Simulation summary

In2GaN3 (P3m1) | DFT-PBE | mass per unit volume 6.447 g/cm³ | average nearest-neighbor distance ⟨dNN⟩ 2.071 Å | a-axis lattice constant 3.455 Å | cell parameter along the c axis 8.508 Å | average distance from the N site to its 4 nearest neighbors 2.121 Å
IrCo3Si4 (R3) | GFN1-xTB (tight binding) (remark: without LO-TO splitting) | maximum zone-center phonon frequency (no LO-TO splitting) 388 cm^-1
CuMnO2 (P-1), at 10 GPa | DFT-PBEsol | maximum first-shell bond length around oxygen 1.913 Å | volume change -7.753 %
Gd2Ru3Ga9 (Cmcm) | PBE+U | a-axis lattice constant 12.96 Å | b-axis lattice constant 7.598 Å | cell parameter along the c axis 9.779 Å
ordered Cd0.25Hg0.75S0.75Te0.25 (P3m1) | PET-OMAD-S (machine-learned potential) | min. optical phonon freq. at Γ (imag. as negative) 17.02 cm^-1
ordered W0.75Mo0.25SeTe (Cm), biaxially strained by -0.8% in the (100) plane | MACE-MPA-0+D3(BJ) (machine-learned potential) | strain-induced change in total energy 1.723 meV per atom | average in-plane stress (tensile positive) -1.554 GPa
AgCuNiSn (Pmm2) | DFT-PBE | density of states N(E) averaged over approximately EF ± 0.2 eV 0.408 states/eV per atom
YSc2Ga2N5 (R-3m) | PET-MAD-S 1.6 (machine-learned potential) | elastic constant C44 85.65 GPa
B2 CoAl, biaxially strained by +2% in the (001) plane | DFT-PBEsol | atomic volume 12 A^3/atom
Ba2RuSnO6 (P4/mmm), uniaxially strained by -1% along [100] | DFT-PBE | magnetic moment 0.2 Bohr magnetons per atom
MnGeS3 (R3) | DFT-PBE (remark: not the ground state) | atomic volume 18 A^3/atom
CsCl-type CsBr, at 4 GPa | GW (G0W0 from PBE) | theoretical band gap 6.7 eV [experiment: CsBr (Pm-3m) at ambient pressure: band gap 7.3 eV]